Calculated properties

[PET-MAD-S 1.6 (machine-learned potential)] orthorhombic LiAg2Cu2 intermetallic (Cmcm): bulk modulus K = 82 GPa
[optB88-vdW] SnGeSSe (Pmmn), at 1.5 GPa: volume = 24.4 Å3/atom
[N12-SX] V2CAs2 (C2/m): calculated E_gap = 0.00 eV
[DFT-r2SCAN] orthorhombic Al2GaB2N5 (Imm2), at 4 GPa: calculated lowest direct bandgap = 3.421 eV
[DFT-HSE06] monoclinic IrIn2 intermetallic (C2/m), +1.5% (001) biaxial strain: electronic DOS in a window of about ±0.2 eV centered on the Fermi energy = 0.341 states/eV per atom, elastic strain energy = 4.296 meV atom⁻¹, average in-plane stress (tensile positive) = 2.170 GPa
[HSE06+BSE] orthorhombic ordered Mg0.5Zn0.5O (Pmmn): n(589 nm) with excitonic effects = 1.959
[PET-OMAD-S+D3(BJ) (machine-learned potential)] triclinic gold bromide AuBr3 (P-1): volume = 27.3 Å3/atom; vs experiment: AuBr3 (P21/c): volume = 30.66 Å³/atom (diffraction)
[DFT-PBEsol] KNa3H2O2Cl2 (Pm): calculated E_gap = 3.77 eV
[DFT-PBEsol] monoclinic GaInB3As5 (Cm): calculated E_gap = 0.00 eV
[WC] orthorhombic HfAgGa intermetallic (Amm2) (remark: doubtful: it includes the strain energy of another functional's geometry): formation energy per atom = -0.30 eV per atom
[DFT-r2SCAN] tetragonal TaRhAu2 intermetallic (P4/mmm), same cell size and shape as TaRhNi2: electronic DOS in a window of about ±0.2 eV centered on the Fermi energy = 1.061 states/eV per atom, average vF = 2.753 10⁵ m/s, ħω_p (directional average) = 5.035 eV, bare in-plane plasma frequency ωp,ab = 5.058 eV, free-carrier plasma energy in the c direction = 4.990 eV, ρ0λ averaged over transport directions = 7.592 10⁻¹⁶ Ω m²
[vdW-DF3-opt2] orthorhombic Cs2H2FBr3 (Fmm2) (remark: doubtful): directional harmonic mean hole mass ⟨1/mh*⟩⁻¹ = 1.015 m_0
[DFT-PBEsol] V4Rh (I4/m): bulk modulus K = 226 GPa
[DFT-r2SCAN] hexagonal ordered Hf2In0.5Al0.5 (P-6m2): electronic DOS in a window of about ±0.2 eV centered on the Fermi energy = 0.901 states/eV per atom
[DFT-PBEsol] monoclinic Li2GeI4 (C2/m), same cell size and shape as Li2SnI4: calculated lowest direct bandgap = 2.300 eV
[DFT-r2SCAN] trigonal MoTi3C2As2 (P3m1): crystallographic density Dx = 6.509 g/cm³, average nearest-neighbor distance = 2.273 Å, lattice constant a = 3.215 Å, c-axis lattice parameter = 11.78 Å, ⟨dNN⟩ (Mo site, 3-fold coordination) = 2.174 Å